Simulation summary

PET-OMat-S (machine-learned potential) predicts that ZrSiO4 [No. 44] has a V/N of 24.3 Å³/atom. As measured, ZrSiO4 (I41/amd) has a volume of 10.95 Å³/atom (diffraction).
DFT (r2SCAN) predicts that TiSiN2O [No. 9] has a V/N of 14.0 Å³/atom.
DFT (PBE) predicts that Sc3YAl2N6 [No. 8] has a m_h* (harmonic average over directions) of 0.664 m0.
DFT (PBE) predicts that thiospinel Sc2MnS4 has a highest spin moment of any atom of 4.064 μB. As measured, Sc2MnS4 (Fd-3m) has an ordered moment of 5.27 μB (cubic spinel, single crystal, for Mn, 1.38 K, single-crystal neutron diffraction refinement).
PBE0@PBE predicts that In6GaAlN8 [No. 6] has a calculated electronic band gap of 1.68 eV.
LAK gives TaAl3 [No. 65] a V/N of 16.4 Å³/atom. In experiments on TaAl3 (I4/mmm), the volume is 15.75 Å³/atom (293 K, diffraction).
rigid-ion Morse (force field) gives BaSrO2 [R-3m] (-1.2% biaxial strain in the (11-20) plane) a V/N of 18.5 Å³/atom.
DFT (PBEsol) gives spinel CoGa2O4 a calculated density of 6.022 g/cm³, an average nearest-neighbor distance ⟨d_NN⟩ of 1.971 Å, an a-axis length of 8.334 Å and an average distance from the Co site to its 4 nearest neighbors of 1.960 Å. In experiments on it, a = 8.326 Å (spinel, single crystal).
PET-OMAD-S (machine-learned potential) predicts that Sn3CGe2 [No. 119] (remark: without LO-TO splitting) has a highest phonon wavenumber at q = 0 (without LO–TO splitting) of 454 1/cm.
DFT (PBE) predicts that ε-Ti2N [P42/mnm] (-3% uniaxial strain along [100]) (remark: without LO-TO splitting) has a highest phonon wavenumber at q = 0 (without LO–TO splitting) of 631 1/cm.
DFT-LDA gives AlIn [No. 123] (+4.5% axial strain in the [001] direction) (remark: without LO-TO splitting) a highest phonon wavenumber at q = 0 (without LO–TO splitting) of 205 1/cm.
LAK predicts that TiVO4 [I-4m2] (at 8 GPa) has a density of states within about 0.2 eV of the Fermi energy of 0.446 states/eV per atom, a spin polarization near the Fermi level of 99.83 % and a highest spin moment of any atom of 1.016 μB.
mBJ gives MgZn2O3 [No. 44] (at 20 GPa) a m_h* (harmonic average over directions) of 1.226 m0.
DFT (PBE) gives ZnO [P42/mnm] a V/N of 13.1 Å³/atom. In experiments on ZnO (P63mc), the volume is 11.90 Å³/atom (298 K, diffraction).
DFT (PBEsol) gives Ni3Fe [No. 139] ((001) plane strained biaxially by +1.2%) a total magnetic moment per atom of 1.12 μB/atom. In the lab, unstrained Fe0.25Ni0.75 (Pm-3m) shows a saturation moment per atom of 1.22 μB (single crystal, 300 K, atomically ordered, volume magnetization).
DFT-LDA predicts that VMo3STe7 [No. 156] (remark: doubtful: it includes the strain energy of another functional's geometry) has a ΔE_f of -0.36 eV per atom.